Computed values

Task: estimate the r2SCAN result for orthorhombic Ta3C2 (Immm).
Answer: magnetization M 0.00 μ_B/atom

Task: estimate the the study of doping limits (r²SCAN, against HSE06's band edges) result for aluminium arsenide.
Answer: n-type dopability limit below the conduction-band minimum (CBM) -0.57 eV, p-type pinning level E_pin − E_VBM -0.33 eV and lower of the n-type and p-type doping limits -0.57 eV

Task: estimate the the study of a defect (r²SCAN+rVV10, against HSE06's band edges) result for a vanadium-for-W substitution in 2H-tungsten(IV) selenide.
Answer: defect formation energy at mid-gap under the most favorable growth conditions -0.13 eV

Task: estimate the r2SCAN result for tetragonal BaZn11 (321) (I41/amd).
Answer: surface energy per unit area 1.01 J/m²

Task: estimate the r²SCAN+rVV10 result for orthorhombic ZrTa2C (Cmmm).
Answer: shear modulus G 59 GPa and Young's modulus 161 GPa

Q: What does r2SCAN give for orthorhombic CoGaGe2 (Cmcm)?
A: The cell volume per atom is 14.9 A^3/atom.

Task: estimate the r2SCAN result for tetragonal Ti4CuAg (P4/mmm).
Answer: cell volume per atom 16.1 A^3/atom

Task: estimate the band alignment (HSE06, as a correction to r²SCAN+rVV10) result for the (110) surface of half-Heusler TiPtSn (F-43m) (against: CdTe).
Answer: ΔE_c relative to CdTe (HSE06) 0.61 eV, HSE06 valence band offset (hole barrier) from CdTe -0.87 eV and lower of the HSE06 electron and hole injection barriers from CdTe -0.87 eV

Q: What does r2SCAN give for a neutral Se vacancy (VSe) in tetragonal Ag2BeGeSe4 (I-4)?
A: The ΔM_tot per vacancy is 0.00 Bohr magnetons.

Q: What does r2SCAN give for SrAg4In8 (I4/mmm)?
A: The E_form is -0.17 eV atom⁻¹.

Q: What does a hybrid's calculation of manganese's light (HSE06 ΔSCF on r²SCAN+U's structure, scaled to measurement) give for tetragonal CdSb2O4 (P42/mbc)?
A: The E_em(Mn²⁺) is 1.754 eV.

Q: What does r2SCAN give for the (0001) surface of Sr3GeN3 (R-3)?
A: The surface energy per unit area is 0.70 J/m².